Simulation summary

GeTiO3 [R-3], under biaxial strain of -3% in the (0001) plane
functional: GW (G0W0 from PBE)
theoretical smallest direct gap: 3.122 eV

AlGaO3 [R3c], under biaxial strain of +2.4% in the (0001) plane
functional: r2SCAN
theoretical smallest direct gap: 4.355 eV
experimental value: AlGaO3 (alloy, R-3c): band gap 6.45 eV (film, XPS energy-loss onset)

ordered HfGe0.5Si0.5O4 [Cmm2], shear strain of +1.8% between the [001] and [100] directions
functional: HSE06@PBE
theoretical smallest direct gap: 4.689 eV

Li5PS4Cl2 [Amm2]
functional: HSE06
theoretical smallest direct gap: 4.042 eV

SnSb2Te4, atomically thin sheet, biaxial in-plane strain ε = +1.5%
functional: LDA
theoretical smallest direct gap: 0.821 eV

LuAl3O6 [R3], on the lattice of GaAl3O6
functional: PBEsol
theoretical smallest direct gap: 5.890 eV

Cs2Mg3N2S [P6/mmm]
functional: revPBE
theoretical smallest direct gap: 0.387 eV

WMoSe4, sheet, +0.75% uniaxial strain in its plane, at right angles to a shortest lattice vector
functional: HSEsol
theoretical smallest direct gap: 1.955 eV

ordered LuGa0.5Al0.5O3 [Cm]
functional: HSE06@PBE
theoretical smallest direct gap: 5.627 eV

ordered In0.75Al0.25N [C2/m], ε_[001] = +2%, uniaxial
functional: HSE06@PBE
theoretical smallest direct gap: 2.318 eV

Sr2OCl2 [Cmmm], external pressure of 3 GPa
functional: GLLB-SC
theoretical smallest direct gap: 7.266 eV

AlN [P63/mmc], external pressure of 1.5 GPa
functional: GW (G0W0 from PBEsol)
theoretical smallest direct gap: 4.007 eV
experimental value: AlN (F-43m): smallest direct gap 5.93 eV (film, spectroscopic ellipsometry)

ordered Ge0.5Si0.5O2 [Cmmm], shear strain of +2.25% between the [001] and [100] directions
functional: HSE06
theoretical smallest direct gap: 5.119 eV

MoSSe, atomically thin sheet
functional: GFN1-xTB (tight binding)
theoretical smallest direct gap: 1.367 eV

ordered Zr0.25Hf0.75SSe [P3m1]
functional: rev-vdW-DF2
remark: doubtful: the gap is so narrow that the bands may be crossed or inverted
theoretical smallest direct gap: 0.933 eV

wurtzite CdTe [P63mc], +0.5% biaxial strain in the (0001) plane
functional: PBE0@PBE
theoretical smallest direct gap: 2.199 eV
experimental value: CdTe (P63mc): band gap 1.47 eV (film, UV-Vis absorption)

Ge2CO2 [I-4m2]
functional: GW (G0W0 from PBE)
theoretical smallest direct gap: 2.830 eV

CuBiNF [P3m1]
functional: HSE06
theoretical smallest direct gap: 1.446 eV

AlB3N4 [Pmm2], external pressure of 1 GPa
functional: HSE06@PBE
theoretical smallest direct gap: 4.163 eV

CdSnO2 [P4mm], in the MgSnO2 lattice
functional: RPBE
theoretical smallest direct gap: 0.917 eV

GaB2N2P [Cm]
functional: GW (G0W0 from PBE)
theoretical smallest direct gap: 2.598 eV

CO2 [Fd-3m]
functional: GW (G0W0 from PBE)
theoretical smallest direct gap: 6.467 eV

Si2GeO6 [C2], ε_[100] = +0.75%, uniaxial
functional: PBE0@PBE
theoretical smallest direct gap: 7.445 eV

CaMgRb2F6 [Fm-3m], +1% uniaxial strain along [001], other dimensions held
functional: PBE
theoretical smallest direct gap: 6.706 eV